## In2SbI (space group No. 186), biaxially strained by +1% in the (0001) plane
PBE+D3(BJ) results
V/N: 40.6 Å^3/atom

## inverse spinel MgGa2O4 (space group No. 74), -2.4% [010] uniaxial strain
MACE-MPA-0 (machine-learned potential) results
V/N: 10.4 Å^3/atom

## greenockite (CdS), biaxially strained by -2.4% in the (0001) plane
WC results
remark: without LO-TO splitting
highest optical phonon frequency at Γ: 308 cm⁻¹
experiment: CdS (F-43m): highest zone-centre phonon 246 cm⁻¹ (film, 4.1 nm, 100 K, in situ resonant Raman)

## HfNb3O8 (space group No. 166)
PW91 results
calculated Eg: 0.00 eV

## Ga3P2Sb (space group No. 119), biaxially strained by -4.5% in the (110) plane
GGA-PBEsol results
E_strain: 37.36 meV per atom
⟨σ∥⟩ (tension positive): -6.125 GPa

## quartz (SiO2) (space group No. 154)
LDA results
lowest q = 0 optical phonon frequency ν_opt (minus sign if imaginary): 127.4 cm⁻¹
average high-frequency dielectric constant: 2.529
long-wavelength index of refraction (isotropic average): 1.590
linear birefringence (e-ray index minus o-ray index): 0.010
experiment: electronic permittivity 2.4 (α-quartz), refractive index 1.55 (quartz, average index), size of the birefringence 0.009 (quartz, amethyst quartz)

## HfMo3N4 (space group No. 164)
LDA+SOC results
DOS within ~0.2 eV of EF: 0.376 states/eV per atom

## BaY2MnO5 (space group No. 71)
GGA-PBEsol results
heat of formation: -2.87 eV per atom

## CdGa2Se4 (space group No. 82), fixed CdGa2S4 cell
GGA-PBEsol results
static k value: 11.2
experiment: unstrained CdGa2Se4 (I-4): static permittivity 8.2 (along c)

## La2AgZnSb4 (space group No. 115)
GGA-PBE results
V/N: 26.7 Å^3/atom

## Cs3FBr2 (space group No. 187)
LDA results
remark: doubtful
directionally averaged hole effective mass (harmonic mean): 1.984 mₑ

## CoPtSi2 (space group No. 25)
PET-OMat-S (machine-learned potential) results
remark: without LO-TO splitting
highest optical phonon frequency at Γ: 388 cm⁻¹

## In2AlP2As (space group No. 119)
r²SCAN results
Debye temperature from elastic constants: 328.3 K

## cubic K3Bi (space group No. 225), -1% [110] uniaxial strain
PBE0 results
calculated Eg: 1.39 eV

## L12 Pd3Fe
GGA-PBEsol results
net magnetization: 1.08 μB per atom
experiment: saturation moment per atom 1.09 μB (Cu3Au type, 0 K, ordered state)

## Co7Ge4 (space group P-6m2), +1.5% biaxial strain in the (0001) plane
PW91 results
net magnetization: 0.31 μB per atom

## MgCdCl4, nanosheet, biaxially strained in plane by -0.75%
revPBE+D3(BJ) results
calculated minimum vertical band gap: 4.583 eV

## Cs2LiMoF6 (space group No. 225)
GGA-PBEsol results
net magnetization: 0.30 μB per atom

## Zn2STe (space group No. 156)
PBE+D3(BJ) results
V/N: 23.6 Å^3/atom

## SrPbRu2O6 (space group No. 121)
GGA-PBE results
DOS within ~0.2 eV of EF: 0.490 states/eV per atom
spin polarization P close to the Fermi level: -33.01 %
largest on-site spin moment: 1.230 μB

## HfTi2VSe8 (space group No. 47)
GGA-PBEsol results
calculated Eg: 0.00 eV

## AlP (space group No. 205), fixed AlAs cell
GGA-PBEsol results
Hill-averaged Poisson ratio: 0.147
polycrystalline longitudinal elastic wave velocity vl: 6.914 km s⁻¹
polycrystalline shear wave velocity: 4.448 km s⁻¹
Debye temperature from elastic constants: 527.5 K
experiment: unstrained AlP (F-43m): Debye temperature 687 K (300 K)

## Pb3Si3N8 (space group No. 174)
PET-OMat-S (machine-learned potential) results
incompressibility: 98 GPa

## TaWTe4 (space group No. 187), +0.75% shear, axes [1-100] and [0001]
rev-vdW-DF2 results
mean NN distance: 2.769 Å
distance from tantalum to the closest atom in its first coordination shell: 2.790 Å
maximum distance from Ta to its first-shell neighbors: 2.793 Å

## MgCdZn2O4 (space group R3m), +1.5% biaxial strain in the (0001) plane
GGA-PBE results
lattice constant a: 3.389 Å
unit-cell parameter c: 32.95 Å
ρ: 5.038 g/cm^3
mean NN distance: 2.020 Å
distance from magnesium to the closest atom in its first coordination shell: 1.971 Å
maximum distance from Mg to its first-shell neighbors: 2.041 Å

## CoSbO4 (space group No. 119), biaxially strained by +0.8% in the (100) plane
GGA-PBEsol results
remark: doubtful
net magnetization: 0.17 μB per atom

## tetragonal SrTiO3, +3% shear, axes [110] and [001]
GGA-PBEsol results
calculated Eg: 1.88 eV
experiment: unstrained SrTiO3 (perovskite, I4/mcm): band gap 3.22 eV (single crystal, 8 K, photoluminescence)

## Ge2V2Te5 (space group No. 164)
LDA results
DOS within ~0.2 eV of EF: 0.915 states/eV per atom
spin polarization P close to the Fermi level: 95.69 %
largest on-site spin moment: 2.012 μB

## In2Si2O7 (space group C2/m)
r²SCAN results
remark: doubtful
directionally averaged hole effective mass (harmonic mean): 2.272 mₑ

## α-Mg, (11-20) in-plane biaxial strain of -3.6%, no out-of-plane cell relaxation
GGA-PBEsol results
mean NN distance: 3.068 Å
distance from magnesium to the closest atom in its first coordination shell: 3.068 Å
maximum distance from Mg to its first-shell neighbors: 3.169 Å

## Li2HfWO6 (space group No. 146)
PET-OMat-S (machine-learned potential) results
shear modulus (VRH average): 92.17 GPa
polycrystalline Young's modulus (Hill): 223.5 GPa
C11: 233.9 GPa
C12: 46.38 GPa
C13: 89.59 GPa
C33: 257.0 GPa

## YInN2 (space group No. 129), biaxially strained by +1.5% in the (001) plane
r²SCAN results
E_strain: 5.165 meV per atom
⟨σ∥⟩ (tension positive): 3.851 GPa